First-principles data

WSe2, doped with 10^17.1 cm⁻³ Ta, grown at 600 °C with anion share 0.3 and 10^−3.5 bar of hydrogen, annealed at 425 °C was studied in our DFT code (r²SCAN) (remark: an upper limit), where its common logarithm of the compensating charge per cubic centimetre equals 12.
Within a hybrid's calculation of manganese's light (HSE06 ΔSCF on r²SCAN+U's structure, scaled to measurement), CaO₂Zn (R3̄m) is found to have a Mn²⁺ emission energy of 1.67 eV.
Within DFT (PBE), the (100) face of K₂Li₅Pt₁₀ (Amm2) is found to have a γ_surf of 0.39 J/m^2.
Within r2SCAN meta-GGA, NdCuAl3 (I4mm) (remark: 4f moments left out) is found to have a net magnetic moment μ of 0.00 μB per atom.
Within r2SCAN meta-GGA, Na₂S₃Sn (C2/c) is found to have an E_form of -0.96 eV atom⁻¹.
Within HSE06, with the vacuum from r²SCAN+rVV10, the (0001) face of magnesium gallium selenide (MgGa₂Se₄) (R3̄m) is found to have an ionisation energy (IE) of the most stable crystal face calculated with HSE06 of 5.57 eV and an EA (HSE06) of 4.20 eV.
Cs₂F₂I₂Yb (I4/mmm) was studied in r²SCAN+rVV10, where its D_calc equals 5.58 g/cm3, its energy above the convex hull of competing phases equals 184 meV per atom and its atomization energy per atom equals 3.80 eV atom⁻¹.
perovskite-type BNdRh₃ was studied in r2SCAN meta-GGA, where its D_calc equals 10.18 g/cm3, its energy above the convex hull of competing phases equals -47 meV per atom and its density of states at the Fermi level equals 0.55 per eV per atom.
GaAs with an AlAs content of 40% and zinc doping of 10^18 cm⁻³, for a growth temperature of 650 °C and an anion share of 0.3 was studied in our DFT code (r²SCAN) (remark: in holes, at the solubility limit), where its log10 of the maximum achievable doping in cm⁻³ equals 19.55.
Within r²SCAN+rVV10, L12 ScAl3 (Pm-3m) is found to have a cell volume per atom of 17.0 Å³/atom.
Within VASP (PBEsol with hybrid band edges), GeO₂:Al ([Al] = 10^15.5 cm⁻³, growth temperature 1000 °C, anion share 1) is found to have an acceptor depth of 0.313 eV.
Within r²SCAN+rVV10, BrCl₂CuTl (I4/mcm) is found to have a D_calc of 5.81 g/cm3, an energy above the convex hull of competing phases of 6 meV per atom, an atomization energy per atom of 2.98 eV atom⁻¹ and a density of states at the Fermi level of 0.19 per eV per atom.
Cd-doped GaP (5×10¹⁶ cm⁻³) under +0.39% strain was studied in effective-mass theory with HSE06 parameters and dopant level, where its E_bind equals 63.7 meV and its RMS radius equals 1.89 nm.
Within VASP (PBEsol with hybrid band edges), SnS with a SnSe content of 50% and potassium doping of 10^19.3 cm⁻³, for a growth temperature of 625 °C and an anion share of 0.7 is found to have a log10 p (cm^-3) of 19.43, a common logarithm of the compensating charge per cubic centimetre of 15.29, a log₁₀ of the solute saturation concentration in cm⁻³ of 20.09 and a dopant supersaturation of -0.283 eV.
Within a learned potential, which relaxed it where DFT didn't, CdZnSiO4 (I212121) is found to have an equilibrium volume predicted by a machine-learned interatomic potential of 12.30 Å³/atom, a formation energy (MLIP relaxation, no DFT) of -2.266 eV atom⁻¹ and an energy above hull after MLIP-only relaxation of 39 meV per atom.
CsIrSn (P4/nmm) was studied in DFT (PBE), where its E_form equals -0.09 eV atom⁻¹.
Within r2SCAN meta-GGA, CeRh₆Si₄ (P6̄m2) is found to have a cell volume per atom of 14.5 Å³/atom.
Ca2AlTaO6 (R-3) was studied in r2SCAN meta-GGA, where its E_form equals -3.35 eV atom⁻¹.
Within r2SCAN meta-GGA, copper monofluoride (CuF) (P3₁21) is found to have an E_form of -1.14 eV atom⁻¹.
PPdSr (P2₁/c) was studied in r2SCAN meta-GGA, where its E_form equals -1.04 eV atom⁻¹.
ClFMn (R3̄m) was studied in r²SCAN+rVV10, where its maximum on-site magnetic moment equals 4.25 μ_B, its magnetisation μ_0M equals 0.00 T and its FM stabilisation energy against the most favourable competing order equals -14 meV per magnetic atom.
Within VASP (HSE06 on PBE+U geometries), the Ca dopant in Al₁₄Ga₂₂N₃₆ is found to have a defect level above the VBM of 0.9727 eV, a barrier to non-radiative hole capture of 0.112 eV, a peak temperature in the DLTS spectrum of 438 K and a PL energy of 2.59 eV.
CsPt₂Si₂ (I4/mmm) was studied in r2SCAN meta-GGA, where its D_calc equals 7.70 g/cm3, its atomization energy per atom equals 4.81 eV atom⁻¹ and its density of states at the Fermi level equals 0.524 per eV per atom.
Within r2SCAN meta-GGA, CLu₃Sb (Pm3̄m) is found to have a net magnetic moment μ of 0.00 μB per atom.